{"compound": "monoclinic NaS2V", "space_group": "C2/m, no. 12", "experimental value": "NaS2V (R3m): volume 16.98 Å³/atom (diffraction)", "method": "PBEsol", "atomic volume [Å^3/atom]": 17.0}
{"compound": "KNbO3", "space_group": "Amm2", "system": "started as Amm2", "experimental value": "volume 12.94 Å³/atom (diffraction)", "method": "revPBE", "atomic volume [Å^3/atom]": 13.9}
{"compound": "cubic O6PbRu2Sr", "space_group": "Fm-3m, no. 225", "method": "MACE-MPA-0 (machine-learned potential)", "atomic volume [Å^3/atom]": 12.8}
{"compound": "monoclinic F2OSn2", "space_group": "C2/m, no. 12", "experimental value": "volume 18.87 Å³/atom (diffraction)", "method": "LDA", "atomic volume [Å^3/atom]": 17.2}
{"compound": "GeSi7", "space_group": "Cmm2", "system": "at 4.5 GPa", "method": "PBE", "atomic volume [Å^3/atom]": 21.0}
{"compound": "LuGa3O6", "space_group": "Cm", "system": "+2.4% biaxial strain in the (010) plane", "method": "PBE", "atomic volume [Å^3/atom]": 12.5}
{"compound": "monoclinic ordered PdNi3Ge3.5Si0.5", "space_group": "Pm, no. 6", "system": "under biaxial strain of +0.5% in the (001) plane", "method": "r2SCAN", "atomic volume [Å^3/atom]": 13.9}
{"compound": "monoclinic CoCu3Ni2Sn2", "space_group": "Pm, no. 6", "system": "-1.5% [100] uniaxial strain", "method": "MACE-MPA-0 (machine-learned potential)", "atomic volume [Å^3/atom]": 13.4}